Simulation summary

1. MnPt3O8, Sb substituting for Pt in a sheet, 1 in every 9 substituted: HISS (remark: doubtful: the cell may not be fully relaxed) EA 6.67 eV
2. BaAgBi (100) in P4/nmm, no. 129, 7.5 Å thick film: HSE06 EA 3.02 eV
3. InAl3P3As (010) in Cm, no. 8, 7.9 Å thick film: r²SCAN EA 4.08 eV
4. beta-InSe in P63/mmc, sheet, 2 layers: LDA EA 4.73 eV; vs measured: InSe (layered, R3m): electron affinity = 4.45 eV (few layers)
5. Sn2PtS4Se2 in Cm, no. 8, two-dimensional crystal, 2 ML: r²SCAN-L (remark: doubtful) EA 4.99 eV
6. PbSnTe2 in Amm2, no. 38, two-dimensional crystal, 2 ML: rev-vdW-DF2 (remark: doubtful) EA 3.54 eV
7. tungsten telluride (WTe2), S substituting for Te in a sheet, 1 in every 24 substituted: PBEsol (remark: doubtful) EA 3.59 eV
8. MgSnO2 in Pmm2, no. 25, two-dimensional crystal, 2 ML: HSE06 (remark: doubtful) EA 1.83 eV